How well do first-principles methods describe C14H18O12S2Zn (P-1)?

Volume. Calculations give 9.11 Å³/atom with r2SCAN+rVV10. Experiment gives 9.61 Å³/atom (295 K, diffraction).